First-principles data

| crystal | symmetry | system | method | calculated electronic band gap [eV] | expt. |
|---|---|---|---|---|---|
| Ca4AuSnN2 | Amm2 | - | HSEsol | 0.0 | - |
| FeAs4 | C2/m | (001) surface, 13.9 Å film | hybrid DFT (HSE06) | 0.0 | - |
| CaSn2S3 | I4/mmm | (110) surface, 11.4 Å film | optPBE-vdW | 1.5 | - |
| Mg2LaZn2 | I4/mmm | (100) surface, 8.6 Å film | hybrid DFT (HSE06) | 0.0 | - |
| PdAg | P-6m2 | (11-20) surface, 7.0 Å film | DFT (PBEsol) | 0.0 | - |
| TaNi3 | P63/mmc | (10-10) surface, 8.8 Å film | hybrid DFT (HSE06) | 0.0 | - |
| Mn2Co4Ga2C | I4/mmm | - | hybrid DFT (HSE06) | 0.0 | - |
| TaNbPd | P4/nmm | - | hybrid DFT (HSE06) | 0.0 | - |
| YScGa | P4/nmm | (100) surface, 10.6 Å film | DFT (PBEsol) | 0.0 | - |
| TiVO4 | Pmma | - | BEEF-vdW | 0.0 | - |
| MgSnN2 | Pna21 | (100) surface, 8.9 Å film | HISS | 1.8 | bulk MgSnN2 (alloy, Fm-3m): band gap = 2.3 eV |
| InGaAlP3 | Cmc21 | - | HISS | 2.6 | - |
| V4Cr5 | I4/mmm | (110) surface, 12.2 Å film | HISS | 0.0 | - |
| Cd5STe4 | Cm | (010) surface, 4.5 Å film | r²SCAN+D4 | 2.4 | - |
| Mo3S5Te | Cm | 2D sheet, 2 layers | r²SCAN+SOC | 0.9 | - |
| CaY2Zn2 | P4/mbm | (100) surface, 12.3 Å film | hybrid DFT (HSE06) | 0.0 | - |